Computed values

Calculations on Sn6SSe4Te (space group P3m1) with PET-OMat-S (machine-learned potential) yield a lowest optical phonon frequency at Γ (imaginary shown as negative) of 24.21 cm-1. With GGA-PBEsol, we obtain for CsKSeF₆ (space group #149) (remark: without LO-TO splitting) a highest optical phonon frequency at Γ of 515 cm-1. With DFT-LDA, we obtain for Sc₃ZrAs₂ (space group #115) (on the lattice of Sc3ZrSb2) a DOS within ~0.2 eV of EF of 0.891 states/eV per atom. With r2SCAN meta-GGA, we obtain for SrCaMgAsBi (space group Cmc21) a mass per unit volume of 4.754 g/cm3, a mean NN distance of 2.879 Å, an a of 4.535 Å, a lattice constant b of 17.21 Å, a cell length c of 7.802 Å and a mean Bi-site bond distance (CN = 8) of 3.251 Å. With r2SCAN+D3(BJ), we obtain for Hf2Se3Te (space group Cm) (at 8 GPa) a longest Se–X distance (X = first-shell neighbor) of 2.634 Å and a relative volume variation of -15.10 %. With r2SCAN meta-GGA, we obtain for NaBiF₄ (space group #123) an atomic volume of 14 A^3/atom. Calculations on SrC₂-I (+1% biaxial strain in the (100) plane) with DFT-LDA yield an atomic volume of 18 A^3/atom. In experiments on unstrained SrC2 (I4/mmm), the volume is 19.09 Å³/atom (diffraction). Calculations on Hf2RhGa (space group P4/mmm) with r2SCAN+SOC yield an E_form of -0.6 eV/atom. With PBEsol+D3, we obtain for β-GaS (space group P63/mmc) (+3.38% shear strain between [1-100] and [11-20]) a strain energy Es of 3.085 meV/atom and a shear stress of 1.426 GPa. Calculations on Ac4AsPH4Br2 (space group C2/m) with GGA-PBEsol (remark: doubtful) yield a directionally averaged hole effective mass (harmonic mean) of 0.375 mₑ. Calculations on ScMo₅ (space group #123) with r2SCAN-L yield an atomic volume of 17 A^3/atom. Calculations on Ti3RuAl2N2 (space group P3m1) with GGA-PBEsol yield a bulk modulus B0 of 163 GPa. Calculations on ScAg₂Sb (space group #123) with r2SCAN meta-GGA yield a basal-plane ρλ of 18.22 10⁻¹⁶ Ω m² and a c-axis resistivity–mean free path product of 41.27 10⁻¹⁶ Ω m². Calculations on ScAgCuIn (space group #216) (-1% biaxial strain in the (001) plane) with HSE06 hybrid DFT yield an atomic volume of 18 A^3/atom. With r2SCAN meta-GGA, we obtain for Ca₂V₂O₇ (space group #2) (-1% biaxial strain in the (001) plane) (remark: without LO-TO splitting) a highest optical phonon frequency at Γ of 953 cm-1. Calculations on ordered CaTiSn₀.₅Si₀.₅O₅ (space group #5) with r2SCAN meta-GGA yield a highest zone-center phonon frequency of the computed cell of 929.2 cm-1. With r2SCAN meta-GGA, we obtain for zinc-blende GaN (space group F-43m) (-2.4% biaxial strain in the (001) plane) a mass per unit volume of 6.224 g/cm3, a mean NN distance of 1.937 Å, a shortest bond length from Ga to its first coordination sphere of 1.937 Å, a longest Ga–X distance (X = first-shell neighbor) of 1.937 Å and an out-of-plane strain normal to (001) of 2.510 %. When unstrained GaN (zincblende, F-43m) is measured, the density is 6.095 g/cm³. Calculations on ZrCu₂Ga (space group #194) (on the lattice of ZrCu2Sn) with HSE06 hybrid DFT yield a DOS within ~0.2 eV of EF of 0.388 states/eV per atom. With SCAN+rVV10, we obtain for LaAgCuGa₃ (space group #187) (remark: doubtful: it includes the strain energy of another functional's geometry) an E_form of -0.5 eV/atom. Calculations on Sb₂Se₂Te (space group #166) (-1% uniaxial strain along [0001]) with PET-OMat-S+D3(BJ) (machine-learned potential) yield an atomic volume of 28 A^3/atom. Experimentally, unstrained Sb2Se2Te (R3m) has a volume of 28.79 Å³/atom (diffraction). With DFT-LDA, we obtain for NbW (space group #227) (-3% uniaxial strain along [001]) a lowest optical phonon frequency at Γ (imaginary shown as negative) of 170.3 cm-1. With r2SCAN meta-GGA, we obtain for Ba₂H₂Br₃Cl (space group #6) an εs of 8. With r2SCAN+rVV10, we obtain for RuPt (space group #51) an E_form of 0.1 eV/atom. Calculations on ordered Ga₁.₅Al₀.₅NP (space group #35) with r2SCAN meta-GGA yield an atomic volume of 15 A^3/atom. With DFT-LDA, we obtain for ε-Bi2O3 (space group Pccn) (+3% biaxial strain in the (100) plane) an atomic volume of 17 A^3/atom. Experiment gives unstrained Bi2O3 (Pccn) a volume of 17.62 Å³/atom (293 K, diffraction). Calculations on Zr₂RuGe (space group #11) with r2SCAN meta-GGA (remark: without LO-TO splitting) yield a highest optical phonon frequency at Γ of 232 cm-1. Calculations on ordered Mg₀.₅Zn₀.₅MoN₂ (space group #164) with PET-OMat-S (machine-learned potential) yield an atomic volume of 10 A^3/atom. With r2SCAN meta-GGA, we obtain for Hf3VSi2 (space group Cmmm) a mass per unit volume of 10.36 g/cm3, a mean NN distance of 2.766 Å and an average distance from V to its 12 nearest neighbors of 2.874 Å. With GGA-PBEsol, we obtain for Zr₄AuSnC₂ (space group #187) a calculated E_gap of 0.0 eV. With HSE06 hybrid DFT, we obtain for V₂Co (space group #140) (remark: without LO-TO splitting) a highest optical phonon frequency at Γ of 359 cm-1. With DFT-LDA, we obtain for LaRhBN (space group #129) a DOS within ~0.2 eV of EF of 0.224 states/eV per atom. With r2SCAN meta-GGA, we obtain for CsYHgF₆ (space group #149) an a of 6.143 Å, a mass per unit volume of 4.411 g/cm3, a mean NN distance of 2.292 Å, a shortest bond length from Hg to its first coordination sphere of 2.316 Å and a longest Hg–X distance (X = first-shell neighbor) of 2.316 Å.